Simulation summary

r2SCAN+rVV10 run on PbPaNS2 in P4/nmm, No. 129 finished: volume = 20 Å³/atom
DFT-r2SCAN run on La3Pt2Zn2Ge4 in Immm, No. 71 finished: formation energy = -1.0 eV/atom
DFT-HSE06 run on Ti2VS6 in P-1 finished: theoretical least direct gap = 0.52 eV
DFT-r2SCAN run on Ca2Au4Zn5 in Fmmm, No. 69 finished: unscreened plasma energy of free electrons = 4.98 eV, least unscreened plasma energy over polarisations = 4.63 eV, lowest plasmon = 8.43 eV, plasmonic quality −ε1/ε2 at 633 nm = 0.57, sunlight absorbed by an opaque piece = 32 %, daylight through a 10 nm film = 30 %
DFT-r2SCAN run on Sr2Pb2SmCu3O8 in P4/mmm (remark: 4f levels left out; 4f moments left out) finished: gap slope with pressure = -1.8 meV/GPa, theoretical gap slope with log volume = 0.20 eV, theoretical least direct gap slope with log volume = -3.13 eV, log moment slope with log volume = 0.28, hydrostatic bulk modulus = 112 GPa
DFT-HSE06 run on EuGaSnH in P3m1 finished: theoretical band gap = 0.4 eV
DFT-r2SCAN run on MgGa3Sn in Pmmn, No. 59, 119Sn Mössbauer spectroscopy finished: isomer shift against CaSnO3 or SnO2 (Sn) = 2.80 mm/s, quadrupole splitting (Sn) = 0.22 mm/s, field gradient Vzz (Sn) = -2.60 ×10²¹ V/m², field gradient's asymmetry (Sn) = 0.08
DFT-r2SCAN run on ScTiAl6 in P-6m2, No. 187 finished: mean Bader basin volume (Sc) = 11.4 Å³, mean Bader basin volume (Ti) = 12.6 Å³, mean Bader basin volume (Al) = 17.8 Å³
DFT-r2SCAN run on Hf4CuInC2 in P-6m2, No. 187 finished: plasma frequency = 3.53 eV, rms Fermi velocity = 3.64 ×10⁵ m/s, resistivity times mean free path = 16.5 ×10⁻¹⁶ Ω m², lowest plasma frequency = 1.89 eV, highest plasma frequency = 4.11 eV, resistivity times mean free path along best axis = 12.4 ×10⁻¹⁶ Ω m²
DFT-r2SCAN run on Ni2Si3 in P63/mmc, No. 194 finished: bulk modulus = 173 GPa
DFT-r2SCAN run on LaY2Co9 in R-3m, No. 166 finished: site moments (La) = -0.27 μB, site moments (Y) = -0.32 μB
DFT-HSE06 run on Pb2LaUS6 in R3, No. 146 finished: theoretical band gap = 2.2 eV
DFT-r2SCAN run on MnNi4Sb in C2/m, No. 12 finished: states at the Fermi level per eV per atom of its element (Mn 3d) = 0.31, states at the Fermi level per eV per atom of its element (Ni 3d) = 0.50, states at the Fermi level per eV per atom of its element (Sb 5s) = 0.065, states at the Fermi level per eV per atom of its element (Sb 5p) = 0.27
r2SCAN+U shifted to the HSE06 gap run on Ca2Ta2VO8 in C2/c, No. 15 finished: refractive index at long wavelengths = 2.08, electronic permittivity = 4.33, refractive index at 589 nm = 2.17, birefringence at long wavelengths = 0.072, birefringence at 589 nm = 0.093, onset of direct absorption at 1 per μm = 2.74 eV
DFT-r2SCAN run on FeRuRh2Ir4 in P4/mmm, No. 123 finished: states at the Fermi level = 0.99 per eV per atom
DFT-r2SCAN run on Sr2CuAu4Zn3 in P-4m2, No. 115 finished: absorption of a small sphere in water (400 to 700 nm) = 24 μm²/μm³, absorption of a small sphere in water (700 to 1350 nm) = 4.2 μm²/μm³
DFT-r2SCAN run on Rb2ZrTe3O12 in R-3m, No. 166 finished: nearest neighbours (Te–O) = 1.87 Å, nearest neighbours (Zr–O) = 2.07 Å, nearest neighbours (Rb–O) = 3.16 Å
r2SCAN+rVV10 run on RbCuRhCl6 in C2, No. 5 finished: volume = 27 Å³/atom
DFT-r2SCAN run on ZnAs2 in P21/c, No. 14 finished: gap slope with pressure = 21.4 meV/GPa, theoretical gap slope with log volume = -1.29 eV, theoretical least direct gap slope with log volume = -1.29 eV, hydrostatic bulk modulus = 60.3 GPa [measured: bulk modulus = 56 GPa]
r2SCAN+U run on Bi4CoFe3O12 in P1, No. 1 finished: formation energy = -1.5 eV/atom
r2SCAN+rVV10 shifted to the HSE06 gap run on Rb2InBr3 in C2/c, No. 15 finished: refractive index at long wavelengths = 1.85, electronic permittivity = 3.43, refractive index at 589 nm = 1.93, birefringence at long wavelengths = 0.044, birefringence at 589 nm = 0.070, Abbe number = 14
r2SCAN+rVV10 run on K3TlCe2Se6 in C2/m, No. 12 finished: electrons per atom (filled shells, K 3p) = 6.0, band centre from the valence band top (filled shells, K 3p) = -13.47 eV, electrons per atom (filled shells, Tl 6s) = 1.9, band centre from the valence band top (filled shells, Tl 6s) = -3.74 eV, electrons per atom (filled shells, Tl 6p) = 1.1, electrons per atom (filled shells, Ce 5d) = 2.1
DFT-r2SCAN run on BaH2 in P63/mmc finished: shear modulus = 20.9 GPa, Young's modulus = 51.9 GPa, Poisson ratio = 0.24, density = 4.52 g/cm³, hydrostatic bulk modulus = 31.4 GPa, universal anisotropy index = 0.37 [measured: BaH2 (orthorhombic, Pnma): density = 4.156 g/cm³]
DFT-r2SCAN run on KPu(SO4)2 in P-1, No. 2 finished: theoretical band gap = 0.8 eV
DFT-r2SCAN run on K2Ni3Se4 in Fddd finished: field gradient Vzz (K) = -0.94 ×10²¹ V/m², field gradient's asymmetry (K) = 0.97, quadrupole coupling size (K) = 1.37 MHz, highest NQR line (K) = 0.785 MHz, field gradient Vzz (Se) = -3.15 ×10²¹ V/m², field gradient's asymmetry (Se) = 0.81
r2SCAN+U+rVV10 run on NaTlMnBr6 in P312, No. 149 finished: energy above hull = 68 meV/atom, density = 4.97 g/cm³, formation energy with spin-orbit coupling = -0.997 eV/atom
r2SCAN+rVV10 run on KNaZnTe2 in C2/c, No. 15 finished: mean Bader charge (K) = 0.82 e, mean Bader charge (Na) = 0.82 e, mean Bader charge (Zn) = 0.59 e, mean Bader charge (Te) = -1.11 e
DFT-r2SCAN run on Fr3PdF5 in P4/mbm, No. 127 finished: nearest neighbours (Pd–F) = 1.97 Å, nearest neighbours (Fr–F) = 2.97 Å
r2SCAN+U+rVV10 run on RbMnBr3 in P63/mmc finished: volume = 31 Å³/atom [measured: volume = 31.43 Å³/atom (diffraction)]
DFT-r2SCAN run on ScTi2TaN4 in P2/m, No. 10 finished: absorption of a small sphere in water (400 to 700 nm) = 51 μm²/μm³, absorption of a small sphere in water (700 to 1350 nm) = 1.6 μm²/μm³
r2SCAN+rVV10 run on Sr2Pd3InSb4 in P-4m2, No. 115 finished: permittivity at 633 nm (ε1) = 2.9, permittivity at 633 nm (ε2) = 12
DFT-r2SCAN run on La2Rh4Ge3 in Cmce, No. 64 finished: reflectance (450 nm) = 49 %, reflectance (550 nm) = 52 %, reflectance (633 nm) = 50 %, reflectance (650 nm) = 50 %